DFT results

crystal & space group & case & experiment & functional & result \\
\hline
Te & P3121 & -1.2% uniaxial strain along [0001] & unstrained Te (P3121): band gap = 0.33 eV (0 K) & HSE06 & calculated E$_g$^dir 1.209 eV; strain energy 0.495 meV atom⁻¹; tension-positive uniaxial stress -0.401 GPa \\
GaInO$_3$ & Cmc2$_1$ & - & GaInO3 (β-Ga2O3 type, C2/m): band gap = 3.3 eV (approximate) & LAK & calculated E$_g$^dir 2.649 eV \\
AgF$_6$KPt & P312 & +1% biaxial strain in the (0001) plane & - & GLLB-SC & calculated E$_g$^dir 4.078 eV \\
Li2CuTaSe2S2 & Fmm2 & - & - & LDA & calculated E$_g$^dir 1.345 eV \\
orthorhombic CaO$_3$Zr & - & +0.8% biaxial strain in the (010) plane & - & HSE06 & calculated E$_g$^dir 5.623 eV; strain energy 1.477 meV atom⁻¹; ⟨σ$_∥$⟩ (tension positive) 2.774 GPa \\
stannite Cu$_2$SiTe$_4$Zn & I$\bar{4}$2m & - & band gap = 1.47 eV (stannite, 300 K, direct) & HSE06 & calculated E$_g$^dir 1.177 eV \\
C14H12Cl6Si2 & P-1 & - & - & LDA & calculated E$_g$^dir 4.106 eV \\
montroydite (HgO) & Pnma & -2.4% uniaxial strain along [010] & - & DD-r2SCANH & calculated E$_g$^dir 2.756 eV; optical transition energy (median) 7.017 eV \\
Li$_3$PSe$_4$ & Pmn2$_1$ & - & - & HSE06 & calculated E$_g$^dir 3.016 eV; orientationally averaged effective hole mass (harmonic average) 1.091 m_e \\
YHf2NbO8 & I-4m2 & - & - & PBEsol & calculated E$_g$^dir 2.733 eV \\
In$_2$O$_6$SnZn & R3 & - & - & DD-r2SCANH & calculated E$_g$^dir 3.759 eV; optical transition energy (median) 10.99 eV \\
As$_4$Ga$_5$InP$_2$ & P3m1 & - & - & HSE06 & calculated E$_g$^dir 0.949 eV \\
AcBa$_2$Br$_2$LaO$_4$ & Amm2 & - & - & HSE06 & calculated E$_g$^dir 4.493 eV \\
ordered Mg$_{0.4}$Cd$_{0.6}$S & I$\bar{4}$m2 & - & - & rSCAN & calculated E$_g$^dir 2.316 eV \\
CdPb$_2$S$_6$Sn$_3$ & C2/m & -2% uniaxial strain along [100] & - & HSE06 & calculated E$_g$^dir 0.699 eV \\
C$_9$H$_5$N & P$\bar{1}$ & at 2 GPa & - & HISS & calculated E$_g$^dir 4.141 eV \\
α-CF4 & C2/c & at 1 GPa & - & DD-r2SCANH & calculated E$_g$^dir 17.32 eV \\
Br$_3$ClCuGa & P1 & - & - & PBEsol+D3 & calculated E$_g$^dir 1.823 eV \\
powellite (CaMoO$_4$) & - & +0.8% biaxial strain in the (100) plane & unstrained CaMoO4 (I41/a): band gap = 3.87 eV (powder, optical band gap) & HSEsol & calculated E$_g$^dir 4.985 eV \\
BeO & P4$_2$/mnm & +3% biaxial strain in the (100) plane & unstrained BeO (wurtzite, P63mc): band gap = 10.63 eV (77 K, direct) & PBEsol & calculated E$_g$^dir 6.622 eV \\
ordered AlP$_{0.125}$As$_{0.375}$Sb$_{0.5}$ & C2 & +1.5% uniaxial strain along [010], other dimensions held & - & HSE06@PBE & calculated E$_g$^dir 1.929 eV \\
C$_4$H$_{10}$Cl$_2$N$_{10}$Zn & C2/c & at 12 GPa & - & HSE06 & calculated E$_g$^dir 5.660 eV \\
CdI2 & R-3m & - & CdI2 (P63mc): smallest direct gap = 3.8 eV (at an unstated temperature, by optical reflectivity, on a single crystal) & HISS & calculated E$_g$^dir 3.616 eV \\
BaFGaO$_4$Pb$_2$ & I4/mcm & - & - & DD-PBE0 & calculated E$_g$^dir 3.290 eV \\
Na2AuGaF6 & C2/m & +1% biaxial strain in the (100) plane, other dimensions held & - & HSE06 & calculated E$_g$^dir 4.715 eV; strain energy 0.214 meV atom⁻¹; ⟨σ$_∥$⟩ (tension positive) 0.665 GPa \\
C5H3I2N & Fmm2 & at 3 GPa & - & AK13 & calculated E$_g$^dir 3.465 eV \\
Al$_5$As$_6$Ga & Pmm2 & - & - & GW (G0W0@PBE) & calculated E$_g$^dir 1.925 eV \\
ClLi & Pm$\bar{3}$m & - & ClLi (rock salt, Fm-3m): band gap = 9.4 eV (mostly low-temperature values) & GW (G0W0@PBE) & calculated E$_g$^dir 7.367 eV \\
HgZn3S2Te2 & R3m & - & - & r2SCANh & calculated E$_g$^dir 0.273 eV \\
C$_{16}$H$_8$N$_2$ & P$\bar{1}$ & at 3 GPa & - & DD-PBE0 & calculated E$_g$^dir 2.657 eV \\
C14H12F4Br2N2 & P21/c & - & - & GW (G0W0@r2SCAN) & calculated E$_g$^dir 6.126 eV \\
C18H10F3NO6S4 & P-1 & at 1 GPa & - & PBE0 & calculated E$_g$^dir 2.433 eV \\